{"formula": "PtPd3Sc2", "sg": "R-3m, no. 166", "xc": "r²SCAN", "volume [Å³/atom]": 17}
{"formula": "Co2ZrGe", "sg": "Immm, no. 71", "xc": "PBEsol", "volume [Å³/atom]": 13}
{"formula": "AlIrCoTi", "sg": "Pmmm, no. 47", "xc": "OFR2", "volume [Å³/atom]": 13}
{"formula": "Ga2ZnGeN4", "sg": "I-42m, no. 121", "case": "+4.5% biaxial strain in the (001) plane", "xc": "PBEsol", "volume [Å³/atom]": 12}
{"formula": "HgO2", "sg": "Pa-3, no. 205", "case": "at 15 GPa", "experiment": "HgO2 (Pbca) at ambient pressure: volume = 14.62 Å³/atom (diffraction)", "xc": "MACE-MPA-0 (machine-learned potential)", "volume [Å³/atom]": 13}
{"formula": "CaRb2BrClI2", "sg": "Immm, no. 71", "xc": "rev-vdW-DF2", "volume [Å³/atom]": 40}
{"formula": "Al7As2Sb5", "sg": "R3m, no. 160", "xc": "r2SCAN-L", "volume [Å³/atom]": 27}
{"formula": "NbB4", "sg": "Immm", "xc": "HSE06", "volume [Å³/atom]": 9}
{"formula": "PdNbTa", "sg": "P4/nmm, no. 129", "xc": "LDA", "volume [Å³/atom]": 16}
{"formula": "ZrMo2SiC4", "sg": "P3m1", "xc": "optB86b-vdW", "volume [Å³/atom]": 13}
{"formula": "ordered GaTe0.5S0.5", "sg": "P63mc, no. 186", "case": "+2.4% biaxial strain in the (0001) plane", "xc": "HSE06+D3", "volume [Å³/atom]": 28}
{"formula": "Zr4CO", "sg": "P2/m, no. 10", "xc": "r²SCAN", "volume [Å³/atom]": 17}
{"formula": "In2Ga3AsBi4", "sg": "R3m, no. 160", "xc": "HSE12s", "volume [Å³/atom]": 33}
{"formula": "Ru2RhNiAl4", "sg": "Pmm2", "xc": "optB86b-vdW", "volume [Å³/atom]": 13}
{"formula": "NiIr2", "sg": "P-3m1, no. 164", "case": "+1% uniaxial strain along [11-20]", "xc": "PBEsol", "volume [Å³/atom]": 13}
{"formula": "CuSi2P3", "sg": "Imm2", "case": "at 6 GPa", "xc": "PBEsol", "volume [Å³/atom]": 17}
{"formula": "ordered In0.75Ga0.25P0.5Sb0.5", "sg": "C2/m, no. 12", "xc": "r²SCAN", "volume [Å³/atom]": 23}
{"formula": "Cs3FrCl4", "sg": "Cmmm, no. 65", "xc": "HSEsol", "volume [Å³/atom]": 42}
{"formula": "ordered TiPtNiIn0.5Al0.5", "sg": "P-4m2, no. 115", "case": "at 9 GPa", "xc": "r²SCAN", "volume [Å³/atom]": 14}
{"formula": "CoPS", "sg": "Pmn21, no. 31", "case": "+2% uniaxial strain along [100]", "xc": "optB88-vdW", "volume [Å³/atom]": 14}
{"formula": "In2PN", "sg": "P3m1, no. 156", "xc": "r²SCAN", "volume [Å³/atom]": 20}
{"formula": "Sc2SbTe", "sg": "R-3m, no. 166", "xc": "LDA", "volume [Å³/atom]": 24}
{"formula": "In3AsS3", "sg": "Cm, no. 8", "case": "+4.5% uniaxial strain along [001]", "xc": "HSE06", "volume [Å³/atom]": 29}
{"formula": "CsKClI", "sg": "R3m", "xc": "PBEsol", "volume [Å³/atom]": 42}
{"formula": "ordered Ta0.75Nb0.25SbO", "sg": "P1, no. 1", "xc": "MACE-MPA-0 (machine-learned potential)", "volume [Å³/atom]": 18}
{"formula": "ordered MgSe0.5Te0.5", "sg": "R-3m, no. 166", "xc": "LDA", "volume [Å³/atom]": 22}
{"formula": "AlB2P3", "sg": "P3m1, no. 156", "case": "-0.75% uniaxial strain along [0001]", "xc": "r²SCAN", "volume [Å³/atom]": 14}
{"formula": "Tl2HgCl2", "sg": "I4/mmm, no. 139", "xc": "r²SCAN", "volume [Å³/atom]": 36}
{"formula": "In2CuAg", "sg": "Amm2, no. 38", "xc": "r2SCAN+SOC", "volume [Å³/atom]": 19}
{"formula": "Na2GeBr2Cl2", "sg": "Cmmm, no. 65", "xc": "r²SCAN", "volume [Å³/atom]": 27}
{"formula": "ordered In0.75Ga0.25Se0.75S0.25", "sg": "Cm, no. 8", "case": "at 2 GPa", "xc": "HSE06+D3(BJ)", "volume [Å³/atom]": 25}
{"formula": "Ga4HgP4S", "sg": "R3m, no. 160", "xc": "r²SCAN", "volume [Å³/atom]": 21}